Simulation summary

perovskite CaZrS3 in Pnma by r²SCAN+rVV10 -> ρ 3.43 g/cm³, energy relative to competing phases 19 meV per atom, cohesive energy (E_coh) 5.54 eV atom⁻¹
Ti₃La₂O₉ in Pmmm by hybrid DFT (HSE06) -> calculated fundamental gap including spin–orbit effects 3.26 eV
Ag₂Sr₅O₈ in I4/mmm by DFT (r2SCAN) -> modulus of rigidity (G) 40 GPa, E 106 GPa
tetradymite-type Bi₂Te₂Se in R3̄m by hybrid DFT (HSE06) -> calculated Eg 0.71 eV [experimental value: band gap 0.3 eV (kawazulite, rhombohedral tetradymite-type, single crystal, 295 K, infrared reflectance with Kramers-Kronig analysis)]
ZnNi₈Si₂ (511̄) in C2/m by RPBE (remark: on (51−1), next to Ni and Zn) -> DFT-RPBE energy of side-by-side N₂ dissociation products 0.56 eV
half-Heusler PtScSb (110), atoms: as cut, against: CdTe by r²SCAN+rVV10 -> ionisation potential from a semi-local functional 4.27 eV, semilocal electron affinity χ = E_vac − EC 3.52 eV
V₂TiO₄ (331) in Fd3̄m, on: anion by r²SCAN+U -> anion-site hydrogen adsorption energy ΔE_ads -0.22 eV
Ga₃IrEu in Pm3̄m by DFT (r2SCAN) -> modulus of rigidity (G) 65 GPa, E 162 GPa
Al₃InN₄ in Cm by G0W0 with spin-orbit coupling -> calculated Eg 3.95 eV
RhFeLaSi₂ in I4̄m2 by DFT (r2SCAN) -> largest atomic magnetic moment 1.91 μ_B, magnetisation μ0M 0.00 T, spin polarization ratio at the Fermi energy (absolute value) 0.00 %, energy advantage of parallel spin alignment over the best alternative arrangement -127 meV per magnetic atom
Nb₂Si (103) in I4/mcm by DFT (r2SCAN) -> surface energy γ 2.65 J m⁻²
LiSrIn4 in Immm by r²SCAN+rVV10 -> modulus of rigidity (G) 25 GPa, E 62 GPa
Rh₃La₄ (110) in I4̄3d by DFT (r2SCAN) -> surface energy γ 0.88 J m⁻²
Ca2Si5N8 in Cc by DFT (r2SCAN) -> modulus of rigidity (G) 97 GPa, E 246 GPa
InNaK₂P₂ in Ibam by DFT (r2SCAN) -> volume 27.4 Å³/atom [experimental value: volume 27.34 Å³/atom (diffraction)]
Ho3CBi in Pm-3m by r²SCAN+rVV10 -> volume 22.8 Å³/atom